First-principles data

* face-centered cubic iridium: revPBE volume 14.6 Å³/atom; vs observed: volume 14.15 Å³/atom (diffraction)
* InGaN2 (space group C2/m): PBE volume 11.4 Å³/atom
* Pb3CdS4 (space group R-3m, no. 166), (11-20) face, 8.2 Å thin film: PBEsol surface energy 0.34 J/m2
* NbSiAs, (100)-oriented film, ca. 10 Å thick, outermost arsenic exchanged for gallium: WC work function 4.24 eV
* Al3BiAsSb (space group P3m1, no. 156): HSE06 computed smallest direct gap 0.522 eV
* rock-salt silver chloride, (001) face, 13.6 Å thin film: r2SCAN ionization energy 5.47 eV; vs observed: AgCl (Fm-3m): ionisation energy 6 eV (photoemission threshold)
* CsCuCl2Br (space group Cmcm, no. 63), (100) face, 10.8 Å thin film: PBEsol mean distance to the nearest neighbour 2.640 Å, distance between the film's outermost nuclei 10.37 Å, shortest distance between two atoms 2.288 Å
* Zr3GeO8 (space group Cmmm), neutral Zr vacancy (site 1 of 2), 24-atom cell, from the pure elements: PBEsol formation energy 15.99 eV
* Ba2As2Se5 (space group P21), neutral As vacancy (site 4 of 4), 36-atom cell, from the pure elements: LDA (remark: doubtful: it includes the strain energy of another functional's geometry) formation energy 1.72 eV
* Ti4Cu2O (space group F-43m, no. 216), Li substituting for Cu (6-fold site), 1 of 8 replaced: PBEsol lattice constant a 11.33 Å, mean distance from the doped site to its 6 nearest neighbours 2.449 Å, change in volume per atom 0.179 %
* SrPbGeO4 (space group P212121, no. 19): PBE+D3 formation energy -2.00 eV/atom
* Ti2NbAl9 (space group C2/m), Hg substituting for Al (site 1 of 4), 1 in 18: r2SCAN density of states within about 0.4 eV of the Fermi level 0.388 states/eV per atom